Calculated properties

## rocksalt zirconium nitride (space group Fm-3m), (001) surface, 11.4 Å film
PBE+rVV10L results
vacuum work function: 2.4 eV
observed: ZrN (Fm-3m): work function = 3.9 eV

## HfCoNiSi2 (space group I-4m2), (100) surface, 5.5 Å film
DFT (PBEsol) results
vacuum work function: 4.7 eV

## KMgBi, (100) film, about 7 Å thick (on the ordered crystal's own axes), with Hg for the outermost K
PBE+rVV10L results
vacuum work function: 4.4 eV

## Re3Co (space group P63/mmc), (10-10) surface, 13.8 Å film
r2SCAN+rVV10 results
vacuum work function: 4.8 eV

## iridium, (110) surface, 4.1 Å film
DFT-LDA results
vacuum work function: 5.2 eV
observed: work function = 5.42 eV (single crystal, (110) face, recommended value from a review of measurements)

## Ni3In2Sb2 (space group C2/m), (001) surface, 15.4 Å film
DFT (PBE) results
vacuum work function: 4.4 eV

## ScGe2SbS5 (space group P3m1), 2D form, 2 layers
r2SCAN meta-GGA results
remark: doubtful
vacuum work function: 6.5 eV

## strontium hexaboride (space group Pm-3m), (110) surface, 11.9 Å film
DFT (PBE) results
remark: doubtful: the cell isn't fully relaxed
vacuum work function: 4.8 eV
observed: SrB6 (Pm-3m): work function = 2.67 eV (thermionic emission)